Computed values

CdHgS2 in P-4m2, -1.5% biaxial strain in the (001) plane by Stillinger-Weber (force field) → volume 25 Å³/atom
rock-salt tin(II) sulfide in Fm-3m, #225 by rev-vdW-DF2 → volume 25 Å³/atom [measured: volume 24.39 Å³/atom (diffraction)]
hexagonal WCr3N4 in P-6m2, #187 by DFT (PBE) (remark: doubtful) → volume 9 Å³/atom
tetragonal Sr3HfSn2O9 in P4/mmm, #123, on the lattice of Sr3HfTi2O9 by DFT (PBEsol) → electron effective mass 0.31 m_e
orthorhombic Os2B3C in Pmn2_1, #31, at 4 GPa by r2SCAN meta-GGA → density of states within about 0.4 eV of the Fermi level 0.346 states/eV per atom
WSeO6 in P4mm by DFT-LDA (remark: doubtful) → density of states within about 0.2 eV of the Fermi level 0.051 states/eV per atom
Ba2NF in P-3m1, +4.5% biaxial strain in the (0001) plane by DFT (PBEsol) → electron effective mass 0.30 m_e
tetragonal Co3Cu in I4/mmm, #139 by DFT (PBEsol) → density of states within about 0.2 eV of the Fermi level 1.265 states/eV per atom, mean Fermi velocity 2.474 10⁵ m/s, spin polarisation near the Fermi level -74.34 %, largest spin moment on one atom 1.716 μB
orthorhombic Sn2SSe in Amm2, #38 by rev-vdW-DF2 → density 5.656 g/cm³, mean distance to the nearest neighbour 2.670 Å, lattice constant a 4.198 Å, lattice constant b 4.188 Å, lattice constant c 11.64 Å, mean distance from the Sn site to its 5 nearest neighbours 2.913 Å
dhcp aluminium, started as P63/mmc by EAM (force field) → shear modulus (Hill average) 25.16 GPa, Young's modulus (Hill average) 67.61 GPa, energy relative to the fcc structure 16.14 meV/atom [measured: Al (Fm-3m): shear modulus 26.1 GPa, Young's modulus 72 GPa (pure, soft)]
monoclinic Zr5Te2Se2 in C2/m, #12, +2% biaxial strain in the (100) plane by DFT-LDA → volume 23 Å³/atom
cubic SnSi7 in P-43m, #215 by DFT-LDA (remark: doubtful: the gap is so narrow that the bands may be crossed or inverted) → calculated smallest direct gap 0.120 eV
gamma''-iron mononitride by DFT (PBE) → density of states within about 0.2 eV of the Fermi level 0.664 states/eV per atom, mean Fermi velocity 3.587 10⁵ m/s
hexagonal WMo3S8 in P-6m2, #187, +2% biaxial strain in the (0001) plane, other dimensions held by PBE+D3(BJ) → energy relative to the unstrained cell 12.11 meV/atom, mean in-plane stress, positive in tension 5.374 GPa
orthorhombic TaTi2Al6 in C222, #21 by PET-OMat-S (machine-learned potential) → volume 17 Å³/atom
monoclinic Ag2HgSiO4 in Pc, #7 by DFT (PBEsol) → formation energy -1.1 eV/atom